With perturbation theory (r2SCAN), we obtain for CuGaSeS (#9) (temperature: 300, bands: hse06, carriers: electrons, doping: 19) an electronic dielectric constant supplied to AMSET of 8.4.

As measured, AlF3 (R-3c) has a volume of 10.92 Å³/atom (diffraction). Calculations on α-aluminium trifluoride with r2SCAN yield a V/N of 10.8 Å3/atom.

Calculations on Sc$_{2}$TiN$_{3}$ (#139) with r2SCAN yield a 300 K resistivity of 8-nm-wide square nanowires from r2SCAN, corrected for spin-orbit interaction where applicable of 25.5 μΩ·cm, a Drude transport lifetime τ$_{tr}$ at room temperature of 10.6 fs, a r2SCAN Ziman electron-phonon resistivity at 77 K, SOC-corrected where applicable of 1.50 μΩ·cm, a ħω_p (r²SCAN) of 5.00 eV, a temperature coefficient of the phonon-limited resistivity at room temperature (r2SCAN, with any spin-orbit correction) of 0.447 % per K and a maximum-to-minimum directional resistivity ratio from r2SCAN with any spin-orbit coupling correction of 1.44.

With r2SCAN+rVV10, we obtain for TlBS$_{2}$(12-32) (#167) an E$_{surf}$ of 0.28 J/m^2.